DFT results

Crystal & Symmetry & Case & Theory & Remark & Result & expt. \\
\hline
monoclinic ordered Ru2Si0.5Ge0.5 & P21/c, #14 & superlattice, 2/2 stacking & r2SCAN & - & average distance d_avg from Si to the 10 nearest atoms 2.579 angstrom; average distance d_avg from Ge to the 10 nearest atoms 2.633 angstrom & - \\
NiAs-type BaO & - & - & LDA & - & Voigt–Reuss–Hill shear modulus 32.19 GPa; E_VRH 85.68 GPa; elastic tensor component C11 123.5 GPa; elastic tensor component C12 74.50 GPa; elastic tensor component C13 46.17 GPa; elastic tensor component C33 181.1 GPa & BaO (rock salt, Fm-3m): shear modulus = 35.55 GPa (single crystal, 298 K, Hill average from single-crystal constants, ultrasonic pulse) \\
SrY2Se2S2 & P2/m & 3 + 3 superlattice & vdW-DF3-opt2 & doubtful: it includes the strain energy of another functional's geometry & E_form -2.14 eV/atom & - \\
epsilon carbide (Fe3C) & - & - & r2SCAN-L & - & magnetic moment per atom 1.52 μB per atom & Fe3C (cementite, Pnma): saturation moment per atom = 1.2 μB (291 K, average per Fe atom at 18 C) \\
trigonal ordered Hf2In0.5Ga0.5C & P-3m1, #164 & superlattice, 3/3 stacking & PET-MAD-S 1.6 (machine-learned potential) & - & E_form -0.84 eV/atom & - \\
tetragonal YTiGe & P4/nmm, #129 & - & PBEsol & - & cell volume per atom 20.3 A^3/atom & volume = 20.85 Å³/atom (diffraction) \\
tetragonal LaIr2AsSi & I4mm, #107 & - & optB88-vdW & - & N(E) within ~0.4 eV of E_F 0.435 states/eV per atom & - \\
YPt2Pb & P63/mmc & - & PET-OMat-S (machine-learned potential) & - & E_form -0.79 eV/atom & - \\